Calculated properties

Ba3Ta2S8 [R-3m] / r²SCAN+rVV10 (remark: has imaginary modes; without LO-TO splitting) / maximum zone-center phonon frequency (no LO-TO splitting) 480 1/cm
Fe(AsF3)2(AsF6)2 [P2_1/c] / r²SCAN+U+rVV10 (remark: without LO-TO splitting) / maximum zone-center phonon frequency (no LO-TO splitting) 771 1/cm
AuGaCr4S8 [F-43m] / r²SCAN (remark: without LO-TO splitting) / maximum zone-center phonon frequency (no LO-TO splitting) 409 1/cm
MgGa2TiO6 [R3] / r²SCAN (remark: without LO-TO splitting) / maximum zone-center phonon frequency (no LO-TO splitting) 703 1/cm
ordered Cd0.5Zn0.5GeP2 [I-4] / r²SCAN (remark: without LO-TO splitting) / maximum zone-center phonon frequency (no LO-TO splitting) 392 1/cm
ZnIr2Se4 [Fd-3m] / r²SCAN (remark: without LO-TO splitting) / maximum zone-center phonon frequency (no LO-TO splitting) 250 1/cm
RbGdTe4 [P4/nbm] / r²SCAN+rVV10 (remark: without LO-TO splitting) / maximum zone-center phonon frequency (no LO-TO splitting) 181 1/cm
Ba6Te5Se [C2/m] / r²SCAN+rVV10 (remark: without LO-TO splitting) / maximum zone-center phonon frequency (no LO-TO splitting) 119 1/cm
CsCrO3Cl (cesium chlorochromate) [Pnma] / r²SCAN (remark: without LO-TO splitting) / maximum zone-center phonon frequency (no LO-TO splitting) 1032 1/cm
PtOF2 [Pca2_1] / r²SCAN+rVV10 (remark: without LO-TO splitting) / maximum zone-center phonon frequency (no LO-TO splitting) 715 1/cm
Ca5Te3O14 [Cmce] / r²SCAN (remark: without LO-TO splitting) / maximum zone-center phonon frequency (no LO-TO splitting) 831 1/cm
LaMnSbO [P4/nmm] / r²SCAN (remark: without LO-TO splitting) / maximum zone-center phonon frequency (no LO-TO splitting) 394 1/cm
KNb3O8 (potassium triniobate) [Cmcm] / r²SCAN (remark: without LO-TO splitting) / maximum zone-center phonon frequency (no LO-TO splitting) 993 1/cm
SnI2O6F2 [P2_1] / r²SCAN+rVV10 (remark: without LO-TO splitting) / maximum zone-center phonon frequency (no LO-TO splitting) 841 1/cm
CsErS2 [R-3m] / r²SCAN+rVV10 (remark: without LO-TO splitting) / maximum zone-center phonon frequency (no LO-TO splitting) 285 1/cm
AlB2-type zirconium diboride / r²SCAN (remark: without LO-TO splitting) / maximum zone-center phonon frequency (no LO-TO splitting) 776 1/cm
Sr2Al6O11 [Pnnm] / r²SCAN (remark: without LO-TO splitting) / maximum zone-center phonon frequency (no LO-TO splitting) 967 1/cm
wurtzite copper iodide [P6_3mc] / r²SCAN+rVV10 (remark: without LO-TO splitting) / maximum zone-center phonon frequency (no LO-TO splitting) 153 1/cm [experimental value: CuI (zinc blende (gamma), F-43m): highest zone-centre phonon 133.3 cm⁻¹ (single crystal, 10 K, first-order Raman scattering)]
ordered FrBr0.75Cl0.25 [Pm-3m] / r²SCAN+rVV10 (remark: without LO-TO splitting) / maximum zone-center phonon frequency (no LO-TO splitting) 81 1/cm
LiMnVF6 [P321] / r²SCAN+U (remark: without LO-TO splitting) / maximum zone-center phonon frequency (no LO-TO splitting) 587 1/cm
SrAgTeF [P4/nmm] / r²SCAN (remark: without LO-TO splitting) / maximum zone-center phonon frequency (no LO-TO splitting) 261 1/cm
ordered HgSn0.5Si0.5P2 [I-4] / r²SCAN (remark: without LO-TO splitting) / maximum zone-center phonon frequency (no LO-TO splitting) 450 1/cm
BiMg2InO6 [R3] / r²SCAN (remark: without LO-TO splitting) / maximum zone-center phonon frequency (no LO-TO splitting) 624 1/cm
Ca2Pd3Ge [R-3m] / r²SCAN (remark: without LO-TO splitting) / maximum zone-center phonon frequency (no LO-TO splitting) 238 1/cm
ordered Hg0.5Cd0.5Te [R3m] / r²SCAN+rVV10 (remark: without LO-TO splitting) / maximum zone-center phonon frequency (no LO-TO splitting) 144 1/cm
TmAl3C3 [P6_3/mmc] / r²SCAN (remark: without LO-TO splitting) / maximum zone-center phonon frequency (no LO-TO splitting) 849 1/cm
Al2GeO4(OH)2 [C2/c] / r²SCAN (remark: without LO-TO splitting) / maximum zone-center phonon frequency (no LO-TO splitting) 3707 1/cm
Ca3Al3SbSi2O14 [P321] / r²SCAN (remark: without LO-TO splitting) / maximum zone-center phonon frequency (no LO-TO splitting) 1001 1/cm
BaSb [P-62m] / r²SCAN+rVV10 (remark: without LO-TO splitting) / maximum zone-center phonon frequency (no LO-TO splitting) 168 1/cm
Cr2OSe [P21/m] / r²SCAN (remark: without LO-TO splitting) / maximum zone-center phonon frequency (no LO-TO splitting) 532 1/cm
CaMgGe [Pnma] / r²SCAN (remark: without LO-TO splitting) / maximum zone-center phonon frequency (no LO-TO splitting) 274 1/cm
MoO(PO4) [Pnma] / r²SCAN+U (remark: without LO-TO splitting) / maximum zone-center phonon frequency (no LO-TO splitting) 1168 1/cm